TaNbCN in P3m1 by PET-MAD-S 1.6 (machine-learned potential) => bulk modulus K 268 GPa
TaSF₂ in P4/mmm by PET-MAD-S 1.6 (machine-learned potential) => VRH shear modulus G 43.17 GPa, Young's modulus E in the Hill approximation 114.7 GPa, C11 254.8 GPa, C12 21.63 GPa, C13 23.55 GPa, C33 370.2 GPa
ordered TiSi₀.₅Ge₀.₅ in P2₁/m, -0.5% biaxial strain in the (001) plane by PET-OMat-S (machine-learned potential) => strain energy per atom 0.584 meV per atom, average of the two in-plane principal stresses (tension taken as positive) -1.187 GPa
HFeO2 in Cmcm, started as C2/m by PBEsol => density 4.517 g/cc, average nearest-neighbor distance 1.563 Å, cell length a 2.997 Å, b-axis length 11.41 Å, c lattice constant 3.819 Å, shortest Fe nearest-neighbor distance 1.916 Å [experimental value: density = 4.09 g/cm³ (lepidocrocite (γ), printed as specific gravity), a = 3.06, b = 12.51, c = 3.87 Å (diffraction, on the paper's own axes)]
YInN₂ in P2₁/m by PBEsol => formation energy -0.87 eV per atom
Ag₂ScAlO₄ in P3̄m1 by revPBE => calculated minimum vertical band gap 1.994 eV
Rb₅SeCl₃ in P6̄2m by PBE+D3(BJ) (remark: doubtful: it includes the strain energy of another functional's geometry) => formation energy -1.51 eV per atom
ordered In₀.₅Ga₀.₅S₀.₅Se₀.₅ in P3m1 by MACE-MPA-0+D3(BJ) (machine-learned potential) => average volume per atom 25.9 Å³/atom